First-principles data

V2GaN [R-3m] was studied in HSE06 hybrid DFT, where its V/N equals 11.6 Å³/atom. Within GGA-PBEsol, Ti3Ir2Ga3 [P-62m] is found to have a V/N of 15.5 Å³/atom. Within r2SCAN+rVV10+SOC, YInGe2O7 [C2] ((001) plane strained biaxially by +2%) is found to have a V/N of 13.5 Å³/atom. In the lab, unstrained CO2 (Pa-3) shows a volume of 14.82 Å³/atom (150 K, diffraction). Within SevenNet-l3i5 (machine-learned potential), CO2 [C2] ((001) plane strained biaxially by -3%) is found to have a V/N of 9.1 Å³/atom.